InPd3 in #221, -1.6% uniaxial strain along [110]; WC; atomic volume 16 Å^3/atom
Ga5AlCo4Rh2 in #139; SevenNet-l3i5 (machine-learned potential); atomic volume 13 Å^3/atom
PtZrS2Se2 in #12; rVV10; atomic volume 23 Å^3/atom
tetragonal VLaO4 in #141, at 1.5 GPa; r²SCAN; atomic volume 15 Å^3/atom; vs experiment: VLaO4 (P21/c) at ambient pressure: volume 13.91 Å³/atom (diffraction)
Pd5Ge7 in #107; SG4; atomic volume 17 Å^3/atom
AlGa2AsSb2 in #156, +0.75% uniaxial strain along [0001]; PET-OMat-S (machine-learned potential); atomic volume 28 Å^3/atom
AlZnCa4 in #123; PBEsol; atomic volume 29 Å^3/atom
MgCd5S2Te4 in P3m1; PBEsol; atomic volume 31 Å^3/atom
ordered ScTe0.5S0.5 in #160, -2% biaxial strain in the (11-20) plane; r²SCAN; atomic volume 21 Å^3/atom
ordered Mg0.25Zn0.75Te in #156; PET-OMat-S (machine-learned potential); atomic volume 31 Å^3/atom
AlRbSbH in #156; PBEsol; atomic volume 26 Å^3/atom
PtTa in #63; r2SCAN+SOC; atomic volume 17 Å^3/atom